First-principles data

r²SCAN run on Mg₂Mn₃O₇ (magnesium manganese oxide) (P1̄), (1 0 1̄) surface plane finished: surface energy per unit area = 1.0 J/m2
r²SCAN run on YPdGe (Imm2), (031) surface finished: r2SCAN E_ads(H₂, molecular) = -0.17 eV
r2SCAN+rVV10 run on B3 beryllium sulfide(1 1 0) slab finished: semilocal EA = 3.18 eV, E_vac − E_VBM (semilocal DFT) = 6.71 eV
r²SCAN run on osmium disilicide (OsSi₂) (Cmce), (2 1 1) surface plane finished: surface energy per unit area = 2.1 J/m2
r²SCAN run on PrPa₂O₆ (praseodymium protactinium oxide) (Immm) finished: modulus of rigidity = 88 GPa, E-modulus = 230 GPa
r2SCAN+rVV10 run on Zr3AuS (Cmcm) finished: crystallographic density D_x = 8.36 g cm⁻³, energy relative to the most stable decomposition products = 4 meV per atom, E_coh = 6.00 eV atom⁻¹, electronic DOS g(E_F) = 0.86 per eV per atom
r2SCAN+rVV10 run on intermetallic NiZnGa(0 0 1) slab (I4/mmm), no spin finished: WF = 3.6 eV
r²SCAN run on Ti₂SnO₆ (titanium tin oxide) (P3̄1m), (101̄1) surface plane finished: ionization energy = 7.7 eV
RPBE run on intermetallic InSn₃Bi (P2₁/m) (remark: on (101)) finished: double-layer capacitance (RPBE) = 16.8 μF/cm², zero-charge potential calculated with the RPBE functional = -0.84 V
r²SCAN run on Ca5Ga6O14 (Cmc21) finished: depth of the hole polaron level = 2.52 eV, stabilisation energy of the self-trapped hole relative to the delocalised hole = 1.086 eV
r²SCAN run on intermetallic Ti₅Co₃ (P4/mmm) finished: elongation ratio of the Wulff shape = 1, ECS flatness = 1.07, Wulff area fraction of the main facet family = 46 %, mean specific surface energy of the Wulff polyhedron = 2.22 J/m2, formation energy at a particle size of 5 nm = -0.044 eV atom⁻¹, particle sphericity from the Wulff construction = 0.94
r²SCAN run on intermetallic Dy₄Hg (I4/mmm) finished: ΔE_f = -0.2 eV atom⁻¹
r2SCAN+rVV10 run on Ag₂HgSnSe₄ (silver mercury tin selenide) (I4̄), (1 0 3) surface plane finished: surface energy per unit area = 0.4 J/m2
HSE run on BaMg₂Sb₂ (barium magnesium antimonide) (P3̄m1) finished: calculated minimum direct energy gap = 2.12 eV, calculated E_g^SOC = 1.15 eV, crystallographic density D_x = 4.40 g cm⁻³, energy relative to the most stable decomposition products = -111 meV per atom; vs measured: density = 4.47 g/cm³ (Al2CaSi2 type, X-ray density)
HSE run on SmErO₃ (samarium erbium oxide) (Pnma) (remark: 4f levels left out) finished: calculated minimum direct energy gap = 6.32 eV
r2SCAN+rVV10 run on Mg₂VN₃ (magnesium vanadium nitride) (Cmc2₁) finished: ΔE_f = -1.2 eV atom⁻¹
r²SCAN run on Sc5TaN6 (C2/m), interstitial S (remark: with one N atom pushed out of its site) finished: S binding energy (one added atom) = -6.36 eV, partial atomic volume of a single added S atom = 22.0 Å3
a search for surface states (r2SCAN) run on BaLa₂O₄ (barium lanthanum oxide) (Pnma) finished: calculated surface E_g with a semi-local functional = 3.23 eV
r²SCAN run on dolomite-type BaSn(BO₃)₂ finished: magnetization M = 0.0 μ_B/atom
RPBE run on Ge1 S3 Y4(1 0 0) slab (I4/mmm) finished: RPBE-calculated nitrogen adsorption energy ΔE_N* = 0.21 eV
r²SCAN run on intermetallic HfNi₂ (I4/mmm) finished: crystallographic density D_x = 11.82 g cm⁻³, energy relative to the most stable decomposition products = 124 meV per atom, E_coh = 5.60 eV atom⁻¹, electronic DOS g(E_F) = 0.78 per eV per atom
r²SCAN run on GdCo₁₂B₆ (gadolinium cobalt boride) (R3̄m) finished: mean atomic volume = 10 Å³/atom
r²SCAN run on Ag16Ta15ReO48 (R-3) finished: modulus of rigidity = 77 GPa, E-modulus = 204 GPa
r2SCAN+rVV10 run on Sr₈Cu₃In₄N₅ (strontium copper indium nitride) (Immm) finished: mean atomic volume = 22 Å³/atom; vs measured: volume = 22.43 Å³/atom (diffraction)